Computed values

Ag2 Hf1 S2 Se1 (C2/m) (+1% uniaxial strain along [010]) was studied in PET-OMat-S (machine-learned potential), where its volume equals 24 Å³/atom.
Within DFT-PBEsol, cubic pyrochlore Ca2Ta2O7 (+1% biaxial strain in the (001) plane) is found to have a volume of 13 Å³/atom. Experiment gives unstrained Ca2Ta2O7 (Fd-3m) a volume of 12.67 Å³/atom (diffraction).